| Compound | Symmetry | Case | Functional | Remark | Result | experimental value |
|---|---|---|---|---|---|---|
| LiV6OF23 | P1, no. 1 | - | r2SCAN+U+rVV10 | - | volume 12.1 Å³/atom | - |
| Co6RhPt | Fm-3m, no. 225 | - | DFT (r2SCAN) | - | largest atomic moment 2.13 μB; magnetisation 1.61 T; size of the spin polarisation at Fermi level 61 %; lead of parallel spins over the best other order 156.2 meV per magnetic atom | - |
| Ag2HfIrO5 | P2_1, no. 4 | - | DFT (r2SCAN) | the magnetic order is undecided | largest atomic moment 0.50 μB; magnetisation 0.05 T; size of the spin polarisation at Fermi level 18 %; lead of parallel spins over the best other order 0.0 meV per magnetic atom | - |
| AlTi2N3 | I4/mmm, no. 139 | - | DFT (r2SCAN) | - | net magnetic moment 0.00 μB/atom | - |
| NbCrCo2 | P3m1, no. 156 | - | DFT (r2SCAN) | - | calculated band gap 0.00 eV | - |
| MgSc2S4 | Cmc2_1, no. 36 | - | hybrid DFT (HSE06) | - | calculated least direct gap 2.38 eV | MgSc2S4 (Fd-3m): band gap 3.0 eV (powder, 300 K, optical) |
| La2Rh3C2 | P1 | - | DFT (r2SCAN) | - | net magnetic moment 0.00 μB/atom | - |
| Na2FeAlMo2O10 | P-1 | - | r2SCAN+U | - | largest atomic moment 3.97 μB; magnetisation 0.00 T; lead of parallel spins over the best other order -4 meV per magnetic atom | - |
| SiB2O5 | P2_1, no. 4 | - | a learned potential, on a structure that the potential relaxed and DFT didn't | - | volume by a learned potential, on a structure that it relaxed and DFT didn't 11.66 Å³ per atom; formation energy by a learned potential, on a structure that it relaxed and DFT didn't -2.789 eV per atom; energy above rivals by a learned potential, on a structure that it relaxed and DFT didn't 86 meV per atom | - |
| ZrNbSi2 | P2_1/c, no. 14 | NM calculation | DFT (r2SCAN) | - | density 5.94 g/cm³; cohesive energy 5.96 eV/atom; states at Fermi level 0.337 per eV per atom | - |
| SrAl2Si2 | P-3m1 | (01-12) surface | DFT (r2SCAN) | - | surface energy 0.84 J/m2 | - |
| CrTa7Nb8S8 | P4mm, no. 99 | - | r2SCAN+rVV10 | - | shear modulus 72 GPa; Young's modulus 177 GPa | - |